BaSO4 [F-43m]; DFT-PBE; average volume per atom 17.1 Å³ per atom [experiment: BaSO4 (Pnma): volume 14.46 Å³/atom (diffraction)]
GaP, sheared by +1.5% between the [110] and [001] axes; GW (G0W0 from PBE); calculated minimum direct band gap 2.605 eV [experiment: unstrained GaP (zincblende, F-43m): smallest direct gap 2.8 eV (0 K)]
Nb2O5 [Pmmn]; MACE-MPA-0+D3(BJ) (machine-learned potential); average volume per atom 14.5 Å³ per atom [experiment: Nb2O5 (C2/c): volume 11.91 Å³/atom (diffraction)]
alpha-CsCl [Pm-3m], +0.75% biaxial strain in the (110) plane; DFT-PBE; lowest optical phonon frequency at Γ (imaginary shown as negative) 69.34 cm-1; average high-frequency dielectric constant 2.725 [experiment: unstrained CsCl (Pm-3m): electronic permittivity 2.67]
MgIr2Al [Fm-3m]; DFT-r2SCAN; lowest optical phonon frequency at Γ (imaginary shown as negative) 156.5 cm-1
cubic perovskite PbTiO3; DFT-PBE (remark: doubtful); electron band mass 0.70 m0
Cs2IBr [R-3m]; revPBE; average high-frequency dielectric constant 2.569
SnGeSi2O8 [Imm2], at 5 GPa; DFT-PBEsol; a-axis length 6.129 angstrom; cell length b 6.264 angstrom; lattice parameter c 5.742 angstrom; ρ 5.656 g/cm³; ⟨d_NN⟩ 1.803 angstrom; shortest O–X distance (X in the first shell) 1.755 angstrom